DFT results

Compound & Symmetry & Method & Formation energy per atom [eV per atom] & measured \\
\hline
YbZrSb (ytterbium zirconium antimonide) & P4/nmm, No. 129 & DFT-r2SCAN & -0.92 & - \\
Na2BaO & I4/mmm & DFT-r2SCAN & -1.33 & - \\
Mg$_2$RuB$_6$ (magnesium ruthenium boride) & Pbam, No. 55 & r²SCAN+rVV10 & -0.28 & - \\
InMo$_3$Tc$_3$Se$_8$ (indium molybdenum technetium selenide) & R3, No. 146 & r²SCAN+rVV10 & -0.62 & - \\
Zn$_2$SiO$_4$ & Pnma, No. 62 & DFT-r2SCAN & -2.20 & Zn2SiO4 (R-3): formation enthalpy = -1636.7 kJ/mol (298 K) \\
EuFe4P12 & Im-3 & DFT-r2SCAN & -0.52 & - \\
Mg-Rh-In compound MgRhIn & P$\bar{6}$2m, No. 189 & DFT-r2SCAN & -0.42 & - \\
NaAlTe$_2$ (sodium aluminum telluride) & I4/mcm, No. 140 & r²SCAN+rVV10 & -0.81 & - \\
Li$_4$Si$_2$H & Cmmm, No. 65 & DFT-r2SCAN & -0.31 & - \\
ZnGe$_4$Se$_5$ & R3m, No. 160 & r²SCAN+rVV10 & -0.28 & - \\
Sc$_2$O$_3$ (scandium oxide) & Pna2$_1$, No. 33 & DFT-r2SCAN & -3.76 & Sc2O3 (Mn2O3 type, Ia-3): formation enthalpy = -1908.6 kJ/mol (298 K) \\
Fe$_3$Be$_2$Si$_3$ (iron beryllium silicide) & P4/mmm, No. 123 & DFT-PBEsol & -0.50 & - \\
Zr2BAs & P63/mmc & DFT-r2SCAN & -0.99 & - \\
LiCa$_2$AlSi$_2$ (lithium calcium aluminum silicide) & Ibam, No. 72 & DFT-PBEsol & -0.48 & - \\
Al4AsP3 & Amm2 & r²SCAN+rVV10 & -0.69 & - \\
Cr$_3$Re$_2$C$_4$ (chromium rhenium carbide) & R3m, No. 160 & DFT-r2SCAN & 0.08 & - \\
TiNbO$_3$N & C2/m, No. 12 & r²SCAN+U & -2.61 & - \\
GeSbSe & C2/m, No. 12 & rev-vdW-DF2 & -0.06 & - \\
Ba3SrHgMn2O9 & P321 & r²SCAN+U & -2.42 & - \\
KHf$_2$SbS$_6$ & C2/m, No. 12 & r²SCAN+rVV10 & -1.43 & - \\
Ta-Co compound Ta$_4$Co$_{25}$ & I$\bar{4}$3m, No. 217 & DFT-r2SCAN & -0.05 & - \\
NaTl2BiF6 & P21/c & DFT-r2SCAN & -2.38 & - \\
Li$_2$PdH$_4$ (lithium palladium hydride) & Cmce, No. 64 & DFT-r2SCAN & -0.33 & - \\
Ta$_5$VC$_3$ (tantalum vanadium carbide) & P31m, No. 157 & DFT-r2SCAN & -0.65 & - \\
MoB$_3$As$_5$ & P3m1, No. 156 & DFT-r2SCAN & -0.12 & - \\
Ba$_3$ScN$_3$ (barium scandium nitride) & C2/m, No. 12 & DFT-r2SCAN & -0.96 & - \\
MoB (molybdenum boride) & P2$_1$/m, No. 11 & DFT-r2SCAN & -0.50 & MoB (I41/amd): formation enthalpy = -0.538 eV per atom (at 298 K) \\
C29H4 & P-1 & DFT-r2SCAN & -0.01 & - \\
LuCuO$_2$ (lutetium copper oxide) & P6$_3$/mmc, No. 194 & DFT-r2SCAN & -2.57 & - \\
Cs$_5$Co$_9$CuAs$_{10}$ (cesium cobalt copper arsenide) & P$\bar{1}$, No. 2 & DFT-r2SCAN & -0.35 & - \\
TiTa3B8 & P6/mmm & DFT-r2SCAN & -0.80 & - \\
AlSb (aluminum antimonide) & Cm, No. 8 & r²SCAN+rVV10 & -0.12 & AlSb (F-43m): formation enthalpy = -50.4 kJ/mol (298 K, tabulated standard enthalpy) \\